Task: estimate the r2SCAN+U result for FeYbPoO₆ (space group P3̄1c, no. 163).
Answer: mean Bader basin volume (Yb) 12.7 Å³, mean Bader basin volume (Fe) 7.6 Å³, mean Bader basin volume (Po) 11.6 Å³ and mean Bader basin volume (O) 13.9 Å³

Q: What does DFT (r2SCAN) give for Au₄Er (space group I4/m, no. 87)?
A: The energy of formation is -0.66 eV per atom.

Task: estimate the r2SCAN+rVV10 result for Cs₂LiCmCl₆ (space group Fm3̄m, no. 225).
Answer: effective density of valence states at 300 K 6.1e+20 per cm³, distance to the next valence band of its spin 0.00 eV and distance to the valence top of the other spin 0.45 eV

Q: What does DFT (r2SCAN) give for Ca₄Li₂Si₄O₁₃ (space group P1̄, no. 2)?
A: The nearest neighbours (Si–O) is 1.60 Å, the nearest neighbours (Li–O) is 1.83 Å and the nearest neighbours (Ca–O) is 2.24 Å.

Q: What does DFT (r2SCAN) give for NaPu(CO3)2 (space group Pmc21)?
A: The hole mass (along b) is 14 m_e.

Task: estimate the DFT (r2SCAN) result for V₂Hg₂O₇ (space group Pnma, no. 62).
Answer: volume 12.8 Å³ per atom
Experiment gives it a volume of 12.73 Å³/atom (diffraction).

Task: estimate the r2SCAN+rVV10 result for CaHPO₄·2H₂O (space group Cc, no. 9).
Answer: electron mass (at 5° from [101]) 0.48 m_e, electron mass (along b) 0.51 m_e and electron mass (along [10−1]) 0.54 m_e

Task: estimate the hybrid DFT (HSE06) result for PmBr₂Cl (space group Cmcm, no. 63) (remark: 4f levels left out).
Answer: theoretical least direct gap 4.32 eV